DFT results

We ran TM on Ti4N (space group Pm-3m) and found that its volume is 14 Å³ per atom.
When BiInRb₂I₆ (space group R-3) (-2.4% biaxial strain parallel to (11-20)) is calculated with HISS+SOC (remark: doubtful: the gap is so narrow that the bands may be crossed or inverted), the calculated smallest direct gap is 0.086 eV.
We ran r2SCAN on NiAs-type MgTe (space group P63/mmc) and found that its volume is 26 Å³ per atom. As measured, MgTe (P63mc) has a volume of 33.00 Å³/atom (diffraction).
We ran PBEsol on Zn₅Be₂S₅Te₂ (space group R3m) and found that its volume is 20 Å³ per atom.
We ran TM on AuTa₂Zr₂ (space group I4/mmm) (remark: doubtful: it includes the strain energy of another functional's geometry) and found that its energy of formation is -0.2 eV per atom.
We ran PBEsol on TiRh5 (space group Cmmm) (+2% uniaxial strain along [001]) and found that its density of states within about 0.2 eV of the Fermi level is 1.088 states/eV per atom, its energy relative to the unstrained cell is 4.624 meV/atom and its uniaxial stress, positive in tension is 5.356 GPa.
When Sr4BaS5 (space group I4/mmm) is calculated with HSE06, the volume is 29 Å³ per atom.
We ran PBEsol+DMFT on MgZr2Rh (space group P4mm) (at 6 GPa) and found that its largest lasting moment of a d shell in the paramagnet is 0.038 μB, its largest instantaneous moment of a d shell is 1.125 μB and its mass enhancement of the quasiparticles is 1.015.
When Zr₂Hf₂S₃Se₅ (space group P3m1) (+1.5% biaxial strain parallel to (0001)) is calculated with r2SCAN+D3(BJ) (remark: without LO-TO splitting), the top optical phonon is 315 cm⁻¹.
We ran PBEsol on Zn₄Pt₄AgCuLa₂ (space group P2/m) and found that its longitudinal speed of sound in a polycrystal is 4.314 km/s, its transverse speed of sound in a polycrystal is 2.271 km/s and its elastic Debye temperature is 291.0 K.
When Na2InRhCl6 (space group R3) (on the lattice of Na2LiRhCl6) is calculated with r2SCAN, the net moment is 0.2 μB per atom.
When Sn₂NaRbCl₆ (space group R3) is calculated with PBEsol, the volume is 31 Å³ per atom.
When RhMgBa₂ (space group R3m) is calculated with SG4, the volume is 38 Å³ per atom.
When BaLi₂SiS₄ (space group I-42m) is calculated with r2SCAN+D4, the energy of formation is -1.7 eV per atom.
We ran LDA on Zn₄SSe₂Te (space group P3m1) and found that its calculated band gap is 0.4 eV.
We ran HSE06 on Ta₂Mg₂O₇ (space group Fd-3m) and found that its calculated smallest direct gap is 4.476 eV.
When Co₂VNbSb₂ (space group P-4m2) is calculated with MACE-MPA-0 (machine-learned potential), the bulk modulus is 151 GPa.
We ran AM05 on NiPtFe (space group I4mm) and found that its density of states within about 0.2 eV of the Fermi level is 0.824 states/eV per atom, its mean Fermi velocity is 3.906 10⁵ m/s, its spin polarisation near the Fermi level is -50.36 % and its largest spin moment on one atom is 2.865 μB.
When NbTaRb₂O₆ (space group Imm2) (fixed K₂TaNbO₆ cell) is calculated with r2SCAN, the calculated band gap is 2.5 eV.
When Sb4S5 (space group P21) is calculated with vdW-DF-C09 (remark: doubtful), the mean electron mass is 1.21 electron masses.
We ran r2SCANh on HgAg₂GeTeSSe₂ (space group P1) and found that its calculated band gap is 0.8 eV.
We ran PBEsol on Au₄SiP (space group R-3m) and found that its elastic constant C33 is 160.2 GPa, its elastic constant C44 is 23.70 GPa, its Drude plasma energy (mean over directions) is 6.578 eV, its Drude plasma energy (in the basal plane) is 6.752 eV, its Drude plasma energy (along c) is 6.216 eV and its resistivity times mean free path, ρλ (mean over directions) is 10.23 10⁻¹⁶ Ω m².
We ran r2SCAN+SOC on OsNb₁₁ (space group Immm) (under 3 GPa) and found that its calculated band gap is 0.0 eV.
We ran PBEsol on Ga₂Cu₂Te₃Se (space group C2) and found that its transverse speed of sound in a polycrystal is 2.137 km/s and its elastic Debye temperature is 241.7 K.
We ran PET-OMAD-S+D3(BJ) (machine-learned potential) on In₂GeS (space group I-42d) and found that its bulk modulus is 53 GPa.
When eta-Hf3N2 (space group R-3m) is calculated with r2SCAN+D3(BJ), the density is 13.63 g/cm³, the mean distance to the nearest neighbour is 2.262 Å, the lattice constant a is 3.199 Å, the lattice constant c is 23.24 Å and the mean distance from the Hf site to its first shell of neighbours is 2.267 Å. In experiments on Hf3N2 (R-3m), a = 3.206, c = 23.26 Å (ε, X-ray powder diffraction).
When ScBrI₂ (space group C2/m) (under 3 GPa) is calculated with r2SCAN+D3(BJ) (remark: without LO-TO splitting), the top optical phonon is 281 cm⁻¹.
We ran HSE06 on CoPb2I6 (space group C2/m) and found that its calculated band gap is 2.3 eV.
We ran r2SCAN on SnMnNa₂S₄ (space group I-4) and found that its shear modulus (Hill average) is 8.75 GPa, its Young's modulus (Hill average) is 23.88 GPa, its highest zone-centre vibration of the computed cell is 359.1 cm⁻¹, its largest spin moment on one atom is 4.328 μB, its Poisson's ratio (Hill average) is 0.364 and its longitudinal speed of sound in a polycrystal is 3.799 km/s.
When Cd₃MgSSe₃ (space group R3m) (-1% biaxial strain parallel to (0001)) is calculated with r2SCAN (remark: without LO-TO splitting), the top optical phonon is 311 cm⁻¹.
When BaSr3Ge2Se8 (space group Pm) is calculated with r2SCAN, the volume is 29 Å³ per atom.
When CoMo₃ (space group Pm-3n) is calculated with MS1, the net moment is 0.5 μB per atom.